Fe3Al (Fm-3m), Mn_Al defect, 1/8 substitution / PBEsol+DMFT / largest long-lived d-shell local moment in the paramagnetic state: 2.803 Bohr magnetons / maximum instantaneous local moment of a d shell: 3.175 Bohr magnetons
ordered Cs0.375Na0.625Te (Cm) / sX-LDA (remark: doubtful: the cells may differ in a second way, such as a distortion that only some of them made, so their differences needn't come from the stated change) / calculated VBM–CBM gap: 0.83 eV
CaAlAsO (P63mc), (11-20)-oriented surface, d_slab = 9.7 Å / r2SCAN / VBM depth below vacuum: 4.84 eV
ZrCu2Sn (P63/mmc) / r2SCAN / unit cell dimension a: 4.294 Å / lattice parameter c: 8.433 Å
HfTaV2Ge2 (Cmcm) / LDA (remark: doubtful: it includes the strain energy of another functional's geometry) / formation enthalpy: -0.54 eV per atom
PbAt2 (P63mc), 2D sheet, 1 monolayer / r2SCAN+rVV10 / EA: 3.71 eV
Cs2PdI2Cl4 (I4/mmm) / HSE06 / unit cell dimension a: 8.314 Å / lattice parameter c: 9.093 Å / theoretical density: 4.057 g/cc / mean nearest-neighbour distance: 2.727 Å / smallest interatomic separation: 2.304 Å [measured: a = 8.146, c = 8.991 Å]
V2IrTe6 (C2/m), (010)-oriented surface, d_slab = 5.9 Å / HSE06 (remark: doubtful: a missing or small moment may come from starting with too little spin, or none) / total magnetic moment per atom: 0.00 Bohr magnetons per atom
ZrSeHI (R3m), 2D sheet, 2-layer-thick film / HLE16 / calculated VBM–CBM gap: 0.38 eV
In2Se5 (I4/m), (100)-oriented surface, d_slab = 7.3 Å / r2SCAN / surface energy per unit area: 0.17 J/m²
Co3AlSi5 (C2/c), (110)-oriented surface, d_slab = 9.7 Å / HSE06 / workfunction: 4.70 eV
RbK2H2F (I4/mmm), (110) surface, 8.4 Å film / LDA / VBM depth below vacuum: 3.57 eV
ZrTi3Co4Ge4 (Cm) / r2SCAN+rVV10 / volume: 14.2 A^3/atom
RbMgBi (P4/nmm), (100) surface, 12.4 Å film / PBEsol / VBM depth below vacuum: 3.40 eV
Sc2InN3 (P2/m), Ge_In defect, 1/4 substitution / HSE06 / calculated widest gap in the density of states around EF: 1.218 eV / calculated energy of the lowest unoccupied state relative to the highest occupied state: 0.000 eV
Ag2CdSiS4 (I-42m) / PBEsol (remark: without LO-TO splitting) / highest phonon wavenumber at q = 0 (without LO–TO splitting): 497 1/cm